First-principles data

Calculations on CuAlO2, doped with 10^20.3 cm⁻³ Mg and 10^16 cm⁻³ Ag, grown at 1000 °C with anion share 1 and copper share 0.9 with HSE06 defect energies in mass-action equilibrium yield a log10 of the holes per cm³ of 17.68, a log10 of the compensating charge per cm³ of 13.79 and a supersaturation of 0.286 eV. Calculations on Pt3In/Re/Os(0001) at +2% strain, 50 °C with our DFT code (PBE) yield a d-band centre of -2.82 eV, a lowest exchange energy with the second layer of 1.85 eV, a CO adsorption energy of -1.12 eV, a M-CO stretch of atop CO of 440 cm⁻¹ and a C-O stretch of atop CO of 2044 cm⁻¹. Calculations on GaInP2 with a dopant density of 3 × 10¹⁶ cm⁻³ over a thickness of 1.06 µm with VASP (mBJ) yield a breakdown voltage of 57.4 V, an electrons' ionisation threshold of 3.15 eV and a field at which holes ionise 10⁴ times per cm of 0.579 MV/cm. Calculations on LiCaBi (Pnma, No. 62) with r²SCAN yield a density of 5.45 g/cm³, an energy above competing phases of -80 meV/atom and a cohesive energy of 2.95 eV/atom. With VASP (PBE+U), we obtain for the (Cd, P) pair in the GaN host a level above the valence edge of 0.9709 eV, a luminescence energy of 2.09 eV and a radiative electron capture coefficient of 0.521 10⁻¹³ cm³/s. With HSE, we obtain for LiBe4AlN4 (P-3m1, No. 164) a theoretical least direct gap of 5.37 eV. Calculations on SrCrO4 (strontium chromate) (P21/m, No. 11) with r2SCAN+rVV10 yield a volume of 14.3 Å³/atom. In the lab, SrCrO4 (P21/c) shows a volume of 14.26 Å³/atom (diffraction). With r²SCAN, we obtain for WReGa (P4/nmm, No. 129) a net magnetic moment of 0.00 μB/atom. With drift-diffusion with the PBEsol/HSE06 barrier, we obtain for the HfN metal gate on 1.8 nm of HfO2 over 0.7 nm of SiO2 with 2 aluminum atom(s) in the capping plane and with 3 oxygen-plane and 4 contact-plane sites vacant a threshold voltage of 0.519 V. Calculations on AuCu3-type LaPd3 with BEEF-vdW yield a formation energy of -0.83 eV/atom. Calculations on Ag2Au3S5 (C2/m, No. 12) with r²SCAN yield a density of 7.11 g/cm³, an energy above competing phases of 22 meV/atom and a cohesive energy of 3.18 eV/atom. With PET-MAD corrected by r2SCAN+U, by classical dynamics, we obtain for Ba5Ni3Ga2O14 (P-3m1, No. 164) (element: O, temperature: 1200, vacancies: 2) a log10 of O's tracer diffusion coefficient (or its upper limit) at 1200 K with 2% of its sites empty, in dynamics under a potential corrected by DFT of -6.39 cm²/s, a log ionic conductivity of O (or its upper limit) at 1200 K with 2% of its sites empty of -0.88 log₁₀ of S/cm and an activation energy of O's diffusion with 2% of its sites empty, in dynamics under a potential corrected by DFT of 0.35 eV.